Calculated properties

| Crystal | Space group | System | Theory | Remark | Result | experimental value |
|---|---|---|---|---|---|---|
| GaSc$_{6}$YN$_{8}$ | Pmm2, no. 25 | - | PBEsol | - | calculated smallest valence-to-conduction band gap at the same k-point 0.173 eV | - |
| HfPbBa$_{2}$O$_{6}$ | Fm-3m, no. 225 | fixed Ba$_{2}$PbTiO$_{6}$ cell | PBEsol | - | lowest zone-center optical phonon frequency (negative if imaginary) -116.9 1/cm | - |
| GaInO$_{3}$ | R32, no. 155 | (11-20) biaxial strain, ε$_{∥}$ = -1.5%, ε$_{⊥}$ = 0 | PBE | - | average nearest-neighbor distance ⟨d$_{NN}$⟩ 2.032 angstrom; shortest Ga–neighbor distance in the first coordination shell 1.976 angstrom; largest Ga–ligand distance in the first coordination shell 2.088 angstrom | - |
| Ge$_{2}$Au$_{2}$Te$_{5}$ | P-3m1, no. 164 | - | r2SCAN+rVV10 | doubtful: it includes the strain energy of another functional's geometry | formation energy -0.02 eV atom⁻¹ | - |
| Al$_{2}$NiTa | I-4m2, no. 119 | under uniaxial strain of +3% in the [110] direction | WC | - | electronic DOS in a window of about ±0.2 eV centered on the Fermi energy 0.750 states/eV per atom; mean Fermi velocity ⟨v$_{F}$⟩ 3.096 10⁵ m/s | - |
| PtCo$_{4}$Ge | P-6m2, no. 187 | - | PBEsol | - | electronic DOS in a window of about ±0.2 eV centered on the Fermi energy 1.170 states/eV per atom; spin polarisation near the Fermi level -51.77 %; largest local spin magnetic moment μ$_{spin}$ 1.582 μB | - |
| Co$_{2}$OF$_{2}$ | C2/m, no. 12 | - | rev-vdW-DF2 | - | formation energy -1.11 eV atom⁻¹ | - |
| ordered Sc$_{0.5}$Al$_{0.5}$N | P3m1, no. 156 | - | PET-OMat-S (machine-learned potential) | - | formation energy -1.49 eV atom⁻¹ | - |
| rutile-type ZrO2 | P42/mnm | +0.5% biaxial strain in the (001) plane | HSE06@PBE | - | calculated smallest valence-to-conduction band gap at the same k-point 5.616 eV | unstrained ZrO2 (monoclinic, P21/c): smallest direct gap = 5.3 eV (electron energy loss spectroscopy) |
| beta-silicon nitride | P6$_{3}$/m, no. 176 | -0.8% biaxial strain parallel to (0001) | PBEsol | without LO-TO splitting | highest Γ-point phonon frequency 1053 1/cm | unstrained Si3N4 (P63/m): highest zone-centre phonon = 1047 cm⁻¹ (Raman) |
| ordered CaBr$_{1.5}$Cl$_{0.5}$ | Pm, no. 6 | under uniaxial strain of +1.2% in the [001] direction | PBEsol | doubtful | harmonic mean of the directional hole effective masses 1.543 m_e | - |
| orthorhombic perovskite zinc metagermanate | - | - | PBEsol | - | mean atomic volume 9.4 A^3/atom | - |